Calculated properties

- KYS2 in R-3m, As substituting for S, 7.14% As: r²SCAN0 theoretical HOMO-LUMO gap 2.042 eV, net magnetic moment of the simulation cell (spin only) 1 Bohr magnetons, highest spin moment of any atom 0.355 Bohr magnetons
- CoFe(11$\bar{2}$0) surface in P$\bar{6}$m2, No. 187, film thickness 7.4 Å: DFT-PBE (remark: doubtful) workfunction 4.55 eV
- Nb$_2$AsP(010) surface in Imm2, No. 44, film thickness 6.9 Å: DFT-PBE surface energy σ 2.35 J m-2
- hexagonal lanthanum chloride: DFT-PBE enthalpy of formation -2.46 eV atom⁻¹; vs experiment: formation enthalpy = -255.91 kcal/mol (298 K, solution calorimetry)
- Hf$_2$Ta$_3$C$_5$(110) surface in I4/mmm, No. 139, film thickness 9.1 Å: r²SCAN+rVV10 workfunction 3.57 eV
- zirconium nitride fluoride(110) surface in F$\bar{4}$3m, No. 216, film thickness 9.1 Å: AM05 theoretical electronic band gap 2.75 eV
- γ-GaSe in R3m, sheet, 2 layers: HSE06@PBE theoretical lowest direct band-gap energy E$_{dir}$ 2.253 eV; vs experiment: GaSe (R3m): band gap = 3.0 eV (film, doped, 2 layers, 77 K, Scanning tunnelling spectroscopy)
- Na3Sb in Cmcm, Sn substituting for Sb, under -1.2% of biaxial strain in the (11-20) plane, 1 in 8: DFT (LDA) (remark: doubtful: it includes the strain energy of another functional's geometry) substitutional energy 1.56 eV
- A15 Mo$_3$Al in Pm$\bar{3}$n, No. 223: PET-OMat-S (machine-learned potential) G$_H$ 96.69 GPa, VRH-averaged elastic modulus E 251.7 GPa, single-crystal elastic constant C11 342.8 GPa, single-crystal elastic constant C12 145.6 GPa, single-crystal elastic constant C44 95.42 GPa, ν$_{VRH}$ 0.301
- Sc$_2$O$_2$Se in I4/mmm, No. 139, chlorine on the selenium site ($\mathrm{Cl_{Se}}$), 1 in every 5 substituted: DFT-PBEsol theoretical widest gap in the density of states around E$_F$ 1.832 eV, theoretical HOMO-LUMO gap 0.000 eV
- TaRuCoAl(110) surface in P4mm, No. 99, film thickness 6.6 Å: DFT-PBE workfunction 4.68 eV
- PdAl$_2$, slab model of the (111) surface, thickness ~14 Å, Sc replacing the outermost Al atoms: rev-vdW-DF2 workfunction 3.02 eV
- SnGeBi2Sb2S8 in R3m: rVV10 (remark: doubtful: the cell and its end members may not have kept one structure) mixing enthalpy with respect to R3m SnBiSbS$_4$ and R3m GeBiSbS$_4$ 1.265 meV per atom
- Cu$_2$ZnPbS$_4$(100) surface in I$\bar{4}$, No. 82, film thickness 5.5 Å: revPBE+D3(BJ) (remark: doubtful: it includes the strain energy of another functional's geometry) surface energy σ 0.76 J m-2
- PtSe2, sheet: DFT-PBE conduction band minimum below the vacuum level 4.28 eV
- niobium phosphide in I4$_1$md, No. 109, hafnium on the niobium site ($\mathrm{Hf_{Nb}}$), 1 in every 18 substituted: DFT-PBE lattice parameter along the a axis 3.349 Å, cell length c 11.47 Å, ⟨d⟩ from the doped site to its 6 NNs 2.586 Å, ΔV$_{atom}$/V$_{atom}$ 0.742 %
- cadmium oxide in P4$_2$/mnm, No. 136, aluminum on the cadmium site ($\mathrm{Al_{Cd}}$), 1 in every 16 substituted: DFT (LDA) theoretical HOMO-LUMO gap 0.000 eV
- ScZnAlO4 in R3m, In substituting for Sc, 1 in 4: optB88-vdW theoretical widest gap in the density of states around E$_F$ 2.941 eV, theoretical HOMO-LUMO gap 2.941 eV
- magnesium oxide in Fm$\bar{3}$m, No. 225, neutral helium in an interstitial position ($\mathrm{He_{i}}$), 32-site supercell, μ_O at the O-rich limit: rev-vdW-DF2 defect formation energy 3.38 eV
- MoGeSi(100) surface in I4mm, No. 107, film thickness 4.9 Å: DFT-PBE ⟨d$_{NN}$⟩ 2.502 Å, film thickness measured between the outermost atomic centers 3.651 Å, minimum nearest-neighbour distance 2.362 Å
- wurtzite aluminum nitride, tin on the aluminum site ($\mathrm{Sn_{Al}}$), 1 in every 24 substituted: DFT-PBEsol lattice parameter along the a axis 3.132 Å, cell length c 5.039 Å, ⟨d⟩ from the doped site to its 4 NNs 2.154 Å, ΔV$_{atom}$/V$_{atom}$ 2.307 %
- Al3In5Ga2As4Sb6 in Pm: DFT-PBE (remark: doubtful: it includes the strain energy of another functional's geometry) mixing enthalpy with respect to Cm In$_4$GaAs$_2$Sb$_3$ and Cm Al$_4$GaAs$_2$Sb$_3$ 7.490 meV per atom
- Y$_2$ScAlN$_4$ in P2/m, No. 10, neutral aluminum-on-yttrium antisite defect ($\mathrm{Al_{Y}}$) (site 2 of 2), 32-atom cell, chemical potentials of the pure elements: DFT-PBEsol defect formation energy 1.62 eV
- body-centered cubic gold(111) surface, film thickness 17.8 Å: DFT-PBEsol ⟨d$_{NN}$⟩ 2.747 Å, film thickness measured between the outermost atomic centers 16.36 Å, minimum nearest-neighbour distance 2.678 Å